Calculated properties

Within DFT-PBE, K3TaNb2O9 (space group Cm) (+1% biaxial strain in the (100) plane) is found to have an electron effective mass m* of 0.63 m_e.
CoCu2Al3 (space group P4/mmm) was studied in DFT-PBEsol, where its E_form equals -0.36 eV/atom.
Within PBEsol+U, orthorhombic SnTi2Ba3O9 (space group Cmmm) (under 2.5 GPa) is found to have a mean atomic volume of 13.1 Å³/atom.
orthorhombic Ge2SSe (space group Pmn21) (biaxial ε∥ = +1.6%, (010) plane) was studied in HSE06@PBE, where its calculated Eg equals 1.58 eV. Experimentally, unstrained Ge2SSe (alloy, Pnma) has a band gap of 1.28 eV (optical absorption).
Within DFT (r2SCAN), rhombohedral ZnCdTe2 (space group R-3m) is found to have a mean density of states in a window of roughly ±0.2 eV centred on EF of 0.390 states/eV per atom and an avg. Fermi velocity vF of 5.157 10⁵ m/s.
Within PBE+D3(BJ), monoclinic SbAs7 (space group Pm) (remark: doubtful) is found to have a mean density of states in a window of roughly ±0.2 eV centred on EF of 0.100 states/eV per atom.
Within DFT (r2SCAN), rhombohedral ScGa3O6 (space group R3) (using the Ga3AlO6 cell parameters) is found to have a calculated Eg of 4.99 eV.
tetragonal PbSiGe2 (space group P-4m2) (using the SnSiGe2 cell parameters) was studied in DFT-PBEsol, where its average distance from each atom to its closest neighbor equals 2.468 Å and its Pb-site bond length averaged over the 4 nearest neighbours equals 2.638 Å.
Within DFT-PBE, hexagonal ZnCsBr3 (space group P63/mmc) is found to have an electron effective mass m* of 0.31 m_e.
trigonal Zn2HgCdS4 (space group P3m1) (biaxial ε∥ = +2%, (0001) plane) was studied in GLLB-SC, where its calculated Eg equals 1.75 eV.
Within PET-OMAD-S (machine-learned potential), trigonal Mg2SSe (space group P3m1) (under 1 GPa) is found to have a mean atomic volume of 23.8 Å³/atom.
Within PBE0, tetragonal TiSnPb2O6 (space group P4/mmm) is found to have a calculated smallest valence-to-conduction band gap at the same k-point of 3.773 eV.
trigonal NiCuSe2 (space group P3m1) (biaxial ε∥ = +1%, (0001) plane) was studied in DFT-PBEsol, where its mean atomic volume equals 18.2 Å³/atom.
Within hybrid DFT (HSE06), cubic ZrBaO3 is found to have a calculated Eg of 4.67 eV. In experiments on it, the band gap is 5.3 eV (cubic perovskite).
orthorhombic Ti2Cl3I3 (space group Amm2) (uniaxially strained by +0.5% along [100]) was studied in optB88-vdW, where its maximum site-projected spin moment equals 0.000 μ_B.
Within HSE06@PBE, As2S3 (space group C2/m) (on the lattice of As2Se3) is found to have a calculated Eg of 1.19 eV. In experiments on unstrained As2S3 (amorphous), the optical gap is 2.4 eV (298 K, Tauc gap, approximate, optical absorption).